[DFT (LDA)] Sb2Te3 (R-3m), sheet, 1 layer: ionization potential = 5.1 eV
[DFT-r2SCAN] Pt3Ni5Si8 (Pm), Pd substituting for Ni (site 2 of 5), 20% Pd: N(E) within ~0.4 eV of E_F = 0.278 states/eV per atom
[DFT-r2SCAN] LaCuOSe(100) slab (P4/nmm), 6.0 Å thick layer: mean nearest-neighbour (NN) spacing = 2.330 Å, distance between the top and bottom atomic planes of the slab = 4.384 Å, shortest interatomic distance = 2.253 Å
[DFT-PBE] CoAl3(110) slab (P4/mmm), 7.8 Å thick layer: calculated energy gap = 0.0 eV
[DFT-PBE] Sc3NTe3 (P-62m), S_N center, substituted fraction x = 1/4: N(E) within ~0.4 eV of E_F = 0.255 states/eV per atom
[MACE-MPA-0+D3(BJ) (machine-learned potential)] In2Ga2Se3Te (P3m1), neutral Te_i center, vs. pure elements, 32 atoms/cell: energy of formation = 2.3 eV
[MACE-MPA-0 (machine-learned potential)] RuCoNi (P3m1): formation energy per atom = 0.2 eV atom⁻¹
[DFT (LDA)] TaSnS2Se2 (Pm), Sb_Se center (next to 2 Sn and 1 Ta), substituted fraction x = 1/8 (remark: doubtful: it includes the strain energy of another functional's geometry): energy of substitution = 1.1 eV
[PET-MAD-S 1.6 (machine-learned potential)] Cd3SeTe2 (P3m1): cell volume per atom = 33 A^3/atom
[DFT-PBEsol] TiP(11-20) slab (P6_3/mmc), 5.2 Å thick layer: N(E) within ~0.2 eV of E_F = 0.592 states/eV per atom
[HSE06@PBE] wurtzite GaP (P63mc), (10-10) surface, 10.1 Å film: calculated minimum direct energy gap = 2.236 eV; vs lab value: GaP (P63mc): band gap 2.19 eV (nanostructure, film, 10 K, photoluminescence excitation)
[MACE-MPA-0 (machine-learned potential)] MgCdZn2O4 (P3m1), neutral Mg-on-Zn antisite (site 2 of 2), 32-atom cell, from the pure elements: energy of formation = -2.4 eV